First-principles data

MoSTe (space group Cm) (+4.5% uniaxial strain along [001]) was studied in PET-OMat-S+D3(BJ) (machine-learned potential), where its volume equals 21.6 Å³/atom.

A nanosheet of tin dioxide was studied in DFT-PBEsol, where its ionization potential equals 8.40 eV.

Within DFT-PBEsol, Ti2SiGe (space group C2/m) (+3.6% shear strain between [001] and [010]) is found to have a density of states within about 0.2 eV of the Fermi level of 0.573 states/eV per atom, a mean Fermi velocity of 3.666 10⁵ m/s, an energy relative to the unstrained cell of 2.734 meV/atom and a shear stress of 1.791 GPa.

Within DFT-PBE, AgAlSSe (space group Cc) (+1.5% biaxial strain in the (010) plane) is found to have a hole mass (harmonic mean over directions) of 0.502 m_e, an energy relative to the unstrained cell of 2.842 meV/atom and a mean in-plane stress, positive in tension of 1.333 GPa.

Experimentally, MgSiN2 (Pna21) has a smallest direct gap of 6.35 eV (film, optical transmittance). chalcopyrite magnesium silicon nitride (+0.8% uniaxial strain along [001]) was studied in DFT-HSE06, where its calculated smallest direct gap equals 4.949 eV.

Within DFT-PBEsol, Pb2TiSnO6 (space group Fm-3m) is found to have a formation energy of -1.89 eV/atom.

Within PBE+D3(BJ), WAsBr (space group P-6m2) is found to have a formation energy of 0.17 eV/atom.

Within DFT-PBEsol, FeB-type TiSi (space group Pnma) (+1.6% uniaxial strain along [001]) is found to have a density of states within about 0.2 eV of the Fermi level of 0.316 states/eV per atom, an energy relative to the unstrained cell of 3.189 meV/atom and a uniaxial stress, positive in tension of 4.479 GPa.

TaNbC2 (space group P-6) was studied in DFT-PBE (remark: doubtful: it includes the strain energy of another functional's geometry), where its formation energy equals -0.13 eV/atom.

BaV6O16 (space group Amm2) was studied in PBE+U, where its calculated gap between filled and empty bands at the mesh's k-points, which can be wider than the band gap (0 if under 0.1 eV) equals 0.50 eV.

Within PET-MAD-S 1.6 (machine-learned potential), InGaAlP3 (space group P3m1) is found to have a shear modulus (Hill average) of 40.63 GPa, a Young's modulus (Hill average) of 102.9 GPa, an elastic constant C11 of 133.5 GPa, an elastic constant C12 of 46.15 GPa, an elastic constant C13 of 37.50 GPa and an elastic constant C33 of 153.2 GPa.

Within revPBE, NaCrSSe (space group R3m) (remark: doubtful: it includes the strain energy of another functional's geometry) is found to have a formation energy of -0.85 eV/atom.

Within MACE-MPA-0 (machine-learned potential), lanthanum lutetium oxide (space group P21/m) (remark: without LO-TO splitting) is found to have a highest zone-center phonon of 529 cm-1.

CdZnO2 (space group P3m1) was studied in DFT (LDA), where its energy relative to the P-4m2 structure equals 20.97 meV/atom.

MnFeCo3Ni3 (space group Pmm2) was studied in PET-OMat-S (machine-learned potential) (remark: without LO-TO splitting), where its highest zone-center phonon equals 279 cm-1.

Within DFT-PBEsol, In4C3N (space group Pm-3m) is found to have a calculated band gap of 0.00 eV.